According to DFT (LDA), PbSe (space group R-3m) (remark: doubtful: it relaxed to a cell whose proportions differ from the given one's by over 8%) has a lowest zone-center optical phonon frequency (negative if imaginary) of 39.90 cm⁻¹.
At the DFT (r2SCAN) level, Nb$_6$C$_2$ON$_3$ (space group No. 8) (-1.2% biaxial strain in the (001) plane) shows a mean atomic volume of 11.5 A^3/atom.
According to r²SCAN+rVV10, scheelite ScVO$_4$ (-0.75% biaxial strain in the (001) plane) has a mean atomic volume of 10.2 A^3/atom. Measurements on unstrained ScVO4 (I41/amd) find a volume of 11.79 Å³/atom (296 K, diffraction).
At the PET-MAD-S 1.6 (machine-learned potential) level, Hf$_2$Ti$_2$CN$_3$ (space group No. 47) (remark: without LO-TO splitting) shows a highest Γ-point phonon frequency of 679 cm⁻¹.
According to GFN1-xTB (tight binding), ordered Ge$_{0.5}$Si$_{2.5}$C (space group No. 25) (+3.6% uniaxial strain along [100], other dimensions held) has a strain-induced change in total energy of 14.84 meV per atom and a σ$_{uniaxial}$ (tensile > 0) of 7.862 GPa.
At the r²SCAN+rVV10 level, ZrSn$_2$S$_4$Se$_2$ (space group No. 8) shows a formation energy per atom of -0.92 eV/atom.
According to DFT-PBEsol, HfPd$_6$In (space group No. 123) has an elastic modulus C$_{33}$ of 244.4 GPa, an elastic modulus C$_{44}$ of 99.31 GPa, a Hill-averaged Poisson ratio of 0.323, a v$_L$ (polycrystal) of 4.777 km s⁻¹, a speed of sound (shear waves, polycrystal) of 2.442 km s⁻¹ and a θ$_D$ from the mean sound velocity of 326.2 K.
According to HSE12s, FeSi (space group Pm-3m) (-1% biaxial strain in the (110) plane) (remark: doubtful: the average over energy may be far from the value at the Fermi level itself, and can even change the other way) has a mean density of states in a window of roughly ±0.2 eV centred on E$_F$ of 0.046 states/eV per atom.
According to hybrid DFT (HSE06), Ti$_3$Si (space group No. 223) has a mean atomic volume of 15.4 A^3/atom.
At the MACE-MPA-0 (machine-learned potential) level, Ba4Co2Ag2CN (space group I4/mmm) shows a maximum zone-centre vibrational frequency of the computational cell of 731.4 cm⁻¹.
At the evGW0@r²SCAN level, CsYIn$_2$I$_4$Br$_2$ (space group No. 1) (-1% uniaxial strain along [001]) shows a calculated bandgap energy of 4.06 eV.
According to DFT (r2SCAN), ordered Mg$_{0.5}$Zn$_{0.5}$Lu (space group No. 123) has an intrinsic resistivity at 300 K of 29.4 μΩ-cm.
At the hybrid DFT (HSE06) level, Y2Si (space group R-3m) shows a lowest zone-center optical phonon frequency (negative if imaginary) of 132.9 cm⁻¹.
According to B1WC, FePS (space group No. 14) has a calculated bandgap energy of 1.41 eV. In experiments on it, the band gap is 0.25 eV (arsenopyrite type, ceramic, thermal gap, from resistivity above 500 K, resistivity vs temperature).
According to r²SCAN+rVV10, WHfS3Se (space group P3m1) has a mean density of states in a window of roughly ±0.2 eV centred on E$_F$ of 0.241 states/eV per atom.
According to SCAN+rVV10, Ga$_4$AlP$_4$As (space group No. 119) has a formation energy per atom of -0.49 eV/atom.
At the hybrid DFT (HSE06) level, LaTaAsO (space group No. 129) shows a mean atomic volume of 19.3 A^3/atom.
At the DFT (r2SCAN) level, Co$_2$LiSn (space group No. 225) shows a mean density of states in a window of roughly ±0.2 eV centred on E$_F$ of 0.484 states/eV per atom and an average v$_F$ of 4.657 10⁵ m/s.
At the hybrid DFT (HSE06) level, Al5P2AsN2 (space group I-4m2) shows a calculated bandgap energy of 1.83 eV.
According to AM05, Cs$_3$Rb$_3$H$_3$Br$_2$Cl (space group No. 8) has an average electron effective mass of 0.48 m0.
According to AM05, InGa4P3Sb2 (space group R3m) has a calculated bandgap energy of 0.00 eV.
At the DFT (r2SCAN) level, Sr$_3$S$_2$Se (space group No. 164) shows an average electron effective mass of 0.41 m0.
At the DFT-PBEsol level, CaLaAu$_2$As$_2$ (space group No. 164) shows a mean atomic volume of 22.5 A^3/atom.
At the DFT-PBEsol level, Ga$_4$N$_3$As (space group No. 156) (+3% uniaxial strain along [1-100], other dimensions held) shows a mean density of states in a window of roughly ±0.2 eV centred on E$_F$ of 0.114 states/eV per atom, a strain-induced change in total energy of 7.397 meV per atom and a σ$_{uniaxial}$ (tensile > 0) of 5.865 GPa.
According to hybrid DFT (HSE06), BaCuGaSn$_2$ (space group No. 107) has a mean atomic volume of 24.9 A^3/atom.
According to HSE06+BSE, AlB4N5 (space group I-4) (at 8 GPa) has a refractive index at λ = 589 nm from the Bethe–Salpeter equation of 2.143.
At the SCAN level, BaY$_3$Al$_8$ (space group No. 156) shows a calculated bandgap energy of 0.00 eV.
According to hybrid DFT (HSE06), Ga$_7$P$_2$As$_5$ (space group No. 160) has a calculated bandgap energy of 1.68 eV.
At the DFT-PBEsol level, Mg$_2$Ge$_3$O$_8$ (space group No. 12) shows a formation energy per atom of -2.09 eV/atom.
According to PET-OMAD-S (machine-learned potential), CdHfZn$_4$ (space group No. 191) has a shear modulus (VRH average) of 37.94 GPa, a Young's modulus (Voigt–Reuss–Hill average) of 99.72 GPa, an elastic modulus C$_{11}$ of 175.4 GPa, an elastic modulus C$_{12}$ of 56.22 GPa, an elastic modulus C$_{13}$ of 48.49 GPa and an elastic modulus C$_{33}$ of 150.1 GPa.
According to hybrid DFT (HSE06), ScPdGa5 (space group P4/mmm) has a mean atomic volume of 17.3 A^3/atom.
At the OFR2 level, CuRh$_2$Al (space group No. 225) shows a mean atomic volume of 12.9 A^3/atom.